First-principles data

- c-zirconium(IV) nitride [I-43d], +2% (001) biaxial strain: r²SCAN lowest optical phonon at the zone centre (negative if imaginary) 114.2 cm⁻¹
- In₂S₂Te [I4₁md]: DFT-LDA volume 29.0 Å³/atom
- As₂Ba₃O₈ [R-3m]: LDA+U calculated smallest direct gap 4.482 eV
- Ga₂RhRu [P4/mmm], at the lattice parameters of RuRhAl₂: rSCAN density of states within about 0.2 eV of the Fermi level 0.288 states/eV per atom, mean Fermi velocity 7.345 10⁵ m/s
- Cu₂NaPSe₄ [I-42m]: vdW-DF-cx (remark: without LO-TO splitting) highest zone-center phonon 373 cm-1
- silicon [P-62m]: PET-OMAD-S (machine-learned potential) (remark: doubtful: it relaxed to a cell whose proportions differ from the given one's by over 8%) volume 14.2 Å³/atom [measured: Si (Fd-3m): volume 20.02 Å³/atom (298 K, diffraction)]
- ordered BeCd₀.₂₅Zn₀.₇₅Te₂ [P3m1]: PET-MAD-S 1.6 (machine-learned potential) lowest optical phonon at the zone centre (negative if imaginary) 22.60 cm⁻¹, mean lattice thermal conductivity at 300 K 10.43 W/(m K), lattice thermal conductivity across the c axis at 300 K 12.48 W/(m K), lattice thermal conductivity along the c axis at 300 K 6.334 W/(m K), mean lattice thermal conductivity at 300 K with a single isotope of each element 11.08 W/(m K)
- MgRh₄Sr [F-43m]: GGA-PBEsol (remark: without LO-TO splitting) highest zone-center phonon 273 cm-1
- ordered GdMnSi₂.₅Ge₀.₅ [Amm2]: r²SCAN (remark: without LO-TO splitting) highest zone-center phonon 437 cm-1
- ordered Zr₀.₅Ti₀.₅MoSi [P4mm]: PET-MAD-S 1.6 (machine-learned potential) (remark: doubtful: the cell is unstable against strain in DFT) elastic constant C11 208.2 GPa, elastic constant C12 208.3 GPa, elastic constant C13 73.48 GPa, elastic constant C33 348.5 GPa, elastic constant C44 76.32 GPa
- ordered Mg₀.₄Zn₀.₆S [I-4m2]: WC formation energy -1.14 eV/atom
- HfPdPtZn [I-4m2]: GGA-PBEsol elastic constant C13 167.5 GPa, elastic constant C33 278.7 GPa, elastic constant C44 77.16 GPa, Poisson's ratio (Hill average) 0.368
- O₆SSb₂ [C2/c]: HSE (remark: doubtful) hole mass (harmonic mean over directions) 1.147 m_e
- ordered Ge₀.₇₅Si₀.₂₅ [Pmma]: GFN1-xTB (tight binding) (remark: without LO-TO splitting) highest zone-center phonon 323 cm-1
- CmNi₂ [Fd-3m]: r²SCAN density of states within about 0.2 eV of the Fermi level 0.447 states/eV per atom, largest spin moment on one atom 6.697 μB
- CrN₃Sc₂ [I4/mmm]: HSE (remark: not the ground state) magnetic moment 0.50 μB/atom
- MnTa₂ [I4/mcm]: HSE calculated band gap 0.00 eV
- MgZrIrRh [F-43m]: SevenNet-l3i5 (machine-learned potential) lowest optical phonon at the zone centre (negative if imaginary) 113.3 cm⁻¹
- MgSc₂Sn [P4/mmm]: PET-OMat-S (machine-learned potential) elastic constant C44 54.80 GPa, Poisson's ratio (Hill average) 0.250, longitudinal speed of sound in a polycrystal 5.155 km/s, transverse speed of sound in a polycrystal 2.976 km/s, elastic Debye temperature 349.2 K
- GeMoO₄ [I4₁md]: r²SCAN density 6.194 g/cm³, mean distance to the nearest neighbour 1.909 Å, lattice constant a 6.395 Å, lattice constant c 6.098 Å, mean distance from Ge to its 6 nearest neighbours 1.916 Å
- GeInZn [P4/nmm]: GGA-PBEsol volume 19.9 Å³/atom
- CsO₈S₂Y [P-3m1], at the lattice parameters of CsScS₂O₈: r²SCAN+D3(BJ)-ATM static dielectric constant 5.5
- NdOSe₂Te [P4/nmm]: PBEsol+SOC magnetic moment 0.58 μB/atom
- SSeTi [P3m1]: rVV10 lowest optical phonon at the zone centre (negative if imaginary) 10.90 cm⁻¹